DFT (PBEsol) gives Ba3HfZr2O9 in Cmmm a computed minimum vertical band gap of 3.422 eV.

GW (G0W0@PBE) predicts that SnSi3Ge4 in P-43m (-2.25% biaxial strain in the (111) plane) has a computed minimum vertical band gap of 0.427 eV.

DFT (PBE) predicts that MgCd3Se4 in P3m1 has a computed minimum vertical band gap of 0.864 eV.

PBE+D3(BJ) predicts that HfSnS4 in P-3m1 has a computed minimum vertical band gap of 1.612 eV.

PBE0 gives NaCuO in I4/mmm (ε_biax = +2% in the (001) plane) a computed minimum vertical band gap of 3.521 eV.

GW (G0W0@PBE) predicts that BN in P-6m2 has a computed minimum vertical band gap of 6.104 eV. In experiments on BN (hexagonal (h-BN), P63/mmc), the smallest direct gap is 6.45 eV (film, doped, 300 K, photocurrent excitation spectroscopy).

GFN1-xTB (tight binding) predicts that W2Se3S in Cm (ε_biax = +1.6% in the (001) plane) has a computed minimum vertical band gap of 1.795 eV.

HSE06@PBE predicts that Ge4SSe7 in C2 (ε_biax = +1% in the (010) plane) has a computed minimum vertical band gap of 2.744 eV.

GW (G0W0@PBEsol) predicts that LiBaAs in P-6m2 (+2.4% biaxial strain in the (0001) plane) has a computed minimum vertical band gap of 0.994 eV.

LDA (VWN) gives SrAl2TiO6 in P4/mmm a computed minimum vertical band gap of 0.860 eV.

r2SCAN+D3(BJ) gives Al2PAs in R3m a computed minimum vertical band gap of 2.603 eV.

PBE0 gives LiBr in P63/mmc (ε_biax = -3% in the (10-10) plane) a computed minimum vertical band gap of 6.919 eV. Experimentally, unstrained LiBr (Fm-3m) has an optical gap of 7.2 eV (lowest absorption peak).

HSEsol gives a 2D slab of SiS2 (in the GeS2 lattice) a computed minimum vertical band gap of 3.158 eV.

SCAN gives ZnGeO2 in Cmc21 a computed minimum vertical band gap of 2.442 eV.

HSE06@PBE predicts that In2Ga3YN6 in P3m1 (+1.5% biaxial strain in the (0001) plane) has a computed minimum vertical band gap of 1.535 eV.

DFT (PBE) predicts that InAl3N4 in Pm (ε_biax = +1.5% in the (001) plane) has a computed minimum vertical band gap of 1.943 eV.